Computed values

hexagonal LaThRu₆B₄ [#191] (-1% biaxial strain in the (10-10) plane) was studied in GGA-PBEsol, where its electronic density of states near the Fermi level (within about 0.4 eV) equals 0.693 states/eV per atom, its strain energy E_s equals 3.387 meV per atom and its average in-plane stress (σ_xx + σ_yy)/2 (tensile > 0) equals -4.148 GPa.

hexagonal Cu₂PI [#187] (at 6 GPa) was studied in PBE+D3(BJ), where its electronic density of states near the Fermi level (within about 0.4 eV) equals 0.352 states/eV per atom.

Within r²SCAN+rVV10, PdSe2 [Pa-3] (+0.8% biaxial strain in the (111) plane) is found to have an electronic density of states near the Fermi level (within about 0.4 eV) of 0.550 states/eV per atom.

In2AuSb3 [Cm] (Cm order) was studied in RPBE, where its electronic density of states near the Fermi level (within about 0.4 eV) equals 0.473 states/eV per atom.

monoclinic tellurium [#12] (at 1 GPa) was studied in GGA-PBEsol (remark: doubtful: the k-mesh, or the interpolation on it, may be too coarse), where its electronic density of states near the Fermi level (within about 0.4 eV) equals 0.448 states/eV per atom.

monoclinic ordered W₀.₅Mo₀.₅N [#9] (+1.5% biaxial strain in the (010) plane, other dimensions held) was studied in GGA-PBEsol, where its electronic density of states near the Fermi level (within about 0.4 eV) equals 0.404 states/eV per atom, its strain energy E_s equals 12.28 meV per atom and its average in-plane stress (σ_xx + σ_yy)/2 (tensile > 0) equals 13.13 GPa.

Within revPBE, Co3PdSiGe [Pm] is found to have an electronic density of states near the Fermi level (within about 0.4 eV) of 0.843 states/eV per atom, a DOS spin polarization near E_F of -39.97 % and a largest atomic spin magnetic moment of 0.923 Bohr magnetons.

Within r²SCAN, hexagonal TaWTiN₃ [#189] is found to have an electronic density of states near the Fermi level (within about 0.4 eV) of 0.133 states/eV per atom.

Within GGA-PBEsol, monoclinic VTa₂NbO₈ [#6] (remark: doubtful: the average over energy may be far from the value at the Fermi level itself, and can even change the other way) is found to have an electronic density of states near the Fermi level (within about 0.4 eV) of 0.437 states/eV per atom.

Within PBE+D3(BJ), trigonal ordered NbMoS₁.₅Se₂.₅ [#156] (remark: doubtful) is found to have an electronic density of states near the Fermi level (within about 0.4 eV) of 0.371 states/eV per atom.

Within r²SCAN, trigonal TaSi₅C₆ [#156] (-0.8% biaxial strain in the (11-20) plane) is found to have an electronic density of states near the Fermi level (within about 0.4 eV) of 0.154 states/eV per atom, a strain energy E_s of 2.434 meV per atom and an average in-plane stress (σ_xx + σ_yy)/2 (tensile > 0) of -4.379 GPa.

trigonal InB₅N₅Sb [#156] was studied in LDA, where its electronic density of states near the Fermi level (within about 0.4 eV) equals 0.194 states/eV per atom.

Within GGA-PBEsol, shandite Co₃Sn₂S₂ (spins alternating (0001) planes) is found to have an electronic density of states near the Fermi level (within about 0.4 eV) of 0.572 states/eV per atom, a largest atomic spin magnetic moment of 0.146 Bohr magnetons and an energy difference ΔE relative to the calculation started from ferromagnetic (FM) order of 7.60 meV per Co atom. As measured, Co3Sn2S2 (rhombohedral shandite, R-3m) has an ordered moment of 0.3 μB (for Co, earlier transport measurements as cited).

Within GGA-PBEsol, lautite (CuAsS) is found to have an electronic density of states near the Fermi level (within about 0.4 eV) of 0.111 states/eV per atom.

Within r²SCAN, monoclinic Zr₂NbCN₂ [#8] (Cm order with 56% unlike pairs) is found to have an electronic density of states near the Fermi level (within about 0.4 eV) of 0.432 states/eV per atom and a ΔE vs. Pm order of -7.216 meV per atom.

Within r²SCAN, hexagonal ZrFe₆Ge₆ [#191] is found to have an electronic density of states near the Fermi level (within about 0.4 eV) of 0.477 states/eV per atom, a DOS spin polarization near E_F of -18.39 % and a largest atomic spin magnetic moment of 2.518 Bohr magnetons. In experiments on it, the ordered moment is 1.96 μB (for Fe, 2 K, powder neutron diffraction).